DFT results

G0W0 from r2SCAN run on cubic Bi12SnO20 in No. 197, start: r²SCAN finished: least direct gap by G0W0 from r2SCAN = 4.15 eV, excess of the least direct gap over the band gap by G0W0 from r2SCAN = 0.41 eV
G0W0 from r2SCAN run on langasite-type STGS, start: r²SCAN finished: least direct gap by G0W0 from r2SCAN = 6.75 eV, excess of the least direct gap over the band gap by G0W0 from r2SCAN = 0.06 eV
G0W0 from r2SCAN run on tetragonal calcium peroxide in No. 139, start: r²SCAN finished: least direct gap by G0W0 from r2SCAN = 6.57 eV, excess of the least direct gap over the band gap by G0W0 from r2SCAN = 0.15 eV
G0W0 from r2SCAN run on YMoN3 in C2/c, start: r²SCAN finished: least direct gap by G0W0 from r2SCAN = 3.29 eV, excess of the least direct gap over the band gap by G0W0 from r2SCAN = 0.16 eV
G0W0 from r2SCAN run on monoclinic Mg6SeS5 in No. 12, start: r²SCAN finished: least direct gap by G0W0 from r2SCAN = 4.61 eV, excess of the least direct gap over the band gap by G0W0 from r2SCAN = 0.08 eV
G0W0 from r2SCAN run on trigonal BaBi2O6 in No. 162, start: r²SCAN finished: least direct gap by G0W0 from r2SCAN = 3.40 eV, excess of the least direct gap over the band gap by G0W0 from r2SCAN = 0.06 eV; vs experiment: optical gap 1.93 eV (diffuse reflectance)
G0W0 from r2SCAN run on titanite-type CaAlSiO4F, start: r²SCAN finished: least direct gap by G0W0 from r2SCAN = 8.85 eV, excess of the least direct gap over the band gap by G0W0 from r2SCAN = 0.00 eV
G0W0 from r2SCAN run on rhombohedral Bi4Te3S3 in No. 160, start: r²SCAN finished: least direct gap by G0W0 from r2SCAN = 0.78 eV, excess of the least direct gap over the band gap by G0W0 from r2SCAN = 0.00 eV; vs experiment: Bi2Te1.5S1.5 (alloy, R-3m): band gap 0.2 eV (ARPES at 10-80 K)
G0W0 from r2SCAN run on orthorhombic Ca3SnSe4 in No. 47, start: r²SCAN finished: least direct gap by G0W0 from r2SCAN = 2.20 eV, excess of the least direct gap over the band gap by G0W0 from r2SCAN = 0.29 eV
G0W0 from r2SCAN run on orthorhombic Al2Se2S in No. 44, start: r²SCAN finished: least direct gap by G0W0 from r2SCAN = 3.89 eV, excess of the least direct gap over the band gap by G0W0 from r2SCAN = 0.00 eV
G0W0 from r2SCAN run on 3C-SiC in F-43m, start: r²SCAN finished: least direct gap by G0W0 from r2SCAN = 6.02 eV, excess of the least direct gap over the band gap by G0W0 from r2SCAN = 3.46 eV; vs experiment: smallest direct gap 6.0 eV (cubic, 300 K)
G0W0 from r2SCAN run on Rb3GeSe3 in C2/c, start: r²SCAN finished: least direct gap by G0W0 from r2SCAN = 3.55 eV, excess of the least direct gap over the band gap by G0W0 from r2SCAN = 0.01 eV
G0W0 from r2SCAN run on monoclinic HfO2 in P21/c, start: r²SCAN finished: least direct gap by G0W0 from r2SCAN = 6.27 eV, excess of the least direct gap over the band gap by G0W0 from r2SCAN = 0.08 eV; vs experiment: smallest direct gap 5.61 eV (monoclinic, powder, 300 K, diffuse reflectance)
G0W0 from r2SCAN run on α-BaZn2As2, start: r²SCAN finished: least direct gap by G0W0 from r2SCAN = 0.88 eV, excess of the least direct gap over the band gap by G0W0 from r2SCAN = 0.00 eV
G0W0 from r2SCAN run on trigonal K3Tl(TeO3)2 in No. 147, start: r²SCAN finished: least direct gap by G0W0 from r2SCAN = 5.43 eV, excess of the least direct gap over the band gap by G0W0 from r2SCAN = 0.31 eV
G0W0 from r2SCAN run on monoclinic Ca4GeN4 in No. 14, start: r²SCAN finished: least direct gap by G0W0 from r2SCAN = 2.69 eV, excess of the least direct gap over the band gap by G0W0 from r2SCAN = 0.00 eV
G0W0 from r2SCAN run on YZrO3 in C2, start: r²SCAN finished: least direct gap by G0W0 from r2SCAN = 1.50 eV, excess of the least direct gap over the band gap by G0W0 from r2SCAN = 0.03 eV
G0W0 from r2SCAN run on LiBiO3 in Pccn, start: r²SCAN finished: least direct gap by G0W0 from r2SCAN = 1.72 eV, excess of the least direct gap over the band gap by G0W0 from r2SCAN = 0.02 eV; vs experiment: optical gap 1.63 eV (diffuse reflectance)
G0W0 from r2SCAN run on triclinic La4Bi2O9 in No. 1, start: r²SCAN finished: least direct gap by G0W0 from r2SCAN = 4.33 eV, excess of the least direct gap over the band gap by G0W0 from r2SCAN = 0.18 eV
G0W0 from r2SCAN run on monoclinic Al2Te4O11 in No. 14, start: r²SCAN finished: least direct gap by G0W0 from r2SCAN = 5.00 eV, excess of the least direct gap over the band gap by G0W0 from r2SCAN = 0.08 eV
G0W0 from r2SCAN run on monoclinic bismuth orthoborate in No. 14, start: r²SCAN finished: least direct gap by G0W0 from r2SCAN = 5.15 eV, excess of the least direct gap over the band gap by G0W0 from r2SCAN = 0.01 eV
G0W0 from r2SCAN run on tetragonal Ba2AuScO4 in No. 123, start: r²SCAN finished: least direct gap by G0W0 from r2SCAN = 3.56 eV, excess of the least direct gap over the band gap by G0W0 from r2SCAN = 0.09 eV
G0W0 from r2SCAN run on rhombohedral TlLuTe2 in No. 166, start: r²SCAN finished: least direct gap by G0W0 from r2SCAN = 2.52 eV, excess of the least direct gap over the band gap by G0W0 from r2SCAN = 1.12 eV
G0W0 from r2SCAN run on wolframite-type scandium tantalate, start: r²SCAN finished: least direct gap by G0W0 from r2SCAN = 6.32 eV, excess of the least direct gap over the band gap by G0W0 from r2SCAN = 0.00 eV